We ran PET-OMat-S (machine-learned potential) on orthorhombic La$_{2}$InAl$_{2}$Sb (Imm2, #44) and found that its volume is 27.2 Å³ per atom. We ran PBE on hexagonal PrVGe$_{3}$ (P6$_{3}$/mmc, #194) and found that its volume is 19.3 Å³ per atom. We ran GFN1-xTB (tight binding) on w-BN (P63mc) (-2.4% uniaxial strain along [1-100]) and found that its volume is 5.8 Å³ per atom. In the lab, unstrained BN (F-43m) shows a volume of 5.91 Å³/atom (diffraction). When NbWSe4 (Cmmm) is calculated with PBEsol, the volume is 21.7 Å³ per atom. We ran PBE on rhombohedral Cu$_{4}$SnSb$_{10}$ (R3m, #160) and found that its volume is 32.8 Å³ per atom. We ran PBE on Mn3Ge (P63/mmc) and found that its volume is 12.0 Å³ per atom. We ran r2SCAN on tetragonal CsLiZnF$_{4}$ (P4/mmm, #123) (pressure: 8 GPa) and found that its volume is 14.0 Å³ per atom. When trigonal In$_{4}$TeSe$_{2}$S (P3m1, #156) is calculated with PET-OMat-S+D3(BJ) (machine-learned potential), the volume is 30.1 Å³ per atom. We ran SevenNet-0 (machine-learned potential) on ErMn2AlAs (I4mm) and found that its volume is 16.5 Å³ per atom. We ran r2SCAN on tetragonal Sr$_{2}$SnNbO$_{6}$ (P4/mmm, #123) and found that its volume is 13.4 Å³ per atom. We ran PBE on Ba2SrTi3O9 (Pmm2) (-1.2% uniaxial strain along [001]) and found that its volume is 13.0 Å³ per atom. We ran PBE+D3(BJ) on trigonal Mo$_{2}$Se$_{3}$Te (P3m1, #156) (ε_[11-20] = -1%, uniaxial) and found that its volume is 20.6 Å³ per atom. We ran PBEsol on YScIn2N4 (R-3m) and found that its volume is 12.6 Å³ per atom. We ran SevenNet-l3i5 (machine-learned potential) on cubic Cu$_{2}$AuIn (F-43m, #216) and found that its volume is 16.1 Å³ per atom. When α-MgCl2 (R-3m) (at 2 GPa) is calculated with BLYP+D3(BJ), the volume is 20.5 Å³ per atom. Experiment gives MgCl2 (R-3m) at ambient pressure a volume of 21.88 Å³/atom (diffraction). When TiWO5 (Amm2) (+0.8% uniaxial strain along [010]) is calculated with BLYP, the volume is 13.7 Å³ per atom. We ran PBE on trigonal CdZn$_{2}$S$_{3}$ (P3m1, #156) (ε_[1-100] = -2.4%, uniaxial) and found that its volume is 21.8 Å³ per atom. When tetragonal PbAl$_{2}$HfO$_{6}$ (P4/mmm, #123) is calculated with r2SCAN, the volume is 10.1 Å³ per atom. When tetragonal Sr$_{2}$HfTiO$_{6}$ (P4/mmm, #123) ((001) in-plane biaxial strain of -1.5%) is calculated with PBEsol, the volume is 12.5 Å³ per atom. We ran non-SCC DFTB (tight binding) on alpha-quartz silicon(IV) oxide (P3$_{2}$21, #154) (ε_[0001] = -2%, uniaxial) and found that its volume is 12.1 Å³ per atom. In the lab, unstrained SiO2 (P3121) shows a volume of 12.56 Å³/atom (diffraction). We ran MACE-MPA-0 (machine-learned potential) on trigonal NbWAl$_{10}$ (P312, #149) and found that its volume is 15.4 Å³ per atom. When tetragonal W$_{3}$MoO$_{12}$ (I4mm, #107) (ε_[110] = -1%, uniaxial) is calculated with PET-OMat-S (machine-learned potential), the volume is 14.3 Å³ per atom. When trigonal TiSiC$_{2}$ (P3m1, #156) is calculated with PET-OMAD-S (machine-learned potential), the volume is 11.6 Å³ per atom. When tetragonal InCuO (P4$_{2}$22, #93) is calculated with PBE, the volume is 18.6 Å³ per atom.